Calculated properties

With LAK, we obtain for tetragonal magnesium dioxide (space group P42/mnm, tetragonal) a calculated Eg of 0.00 eV. When MgO2 (Pa-3) is measured, the optical gap is 4.41 eV (nanostructure, UV-Vis absorption). Calculations on rhombohedral AgNaClBr (space group R3m, rhombohedral) (+0.75% biaxial strain in the (0001) plane) with HSE06@PBE yield a calculated Eg of 3.61 eV. Calculations on Li3AsTe4 (space group I-42m) with HSE06@PBE yield a calculated Eg of 1.10 eV. Calculations on tetragonal cobalt disilicide (space group I4/mmm, tetragonal) with WC yield a calculated Eg of 0.00 eV. Calculations on trigonal ordered Ga0.5Al0.5N (space group P3m1, trigonal) (P3m1 order with 25% unlike pairs) with PBEsol yield a calculated Eg of 2.74 eV. With PBE, we obtain for trigonal GaB2N2P (space group P3m1, trigonal) (on the lattice of AlB2N2P) a calculated Eg of 0.66 eV. With PBEsol, we obtain for trigonal lutetium(III) fluoride (space group P-3m1, trigonal) (at 12 GPa) (remark: doubtful) a calculated Eg of 7.92 eV. With PBE, we obtain for trigonal scandium lutetium gallium oxide ScLuGa2O6 (space group P-3m1, trigonal) (on the lattice of ScLuAl2O6) a calculated Eg of 2.99 eV.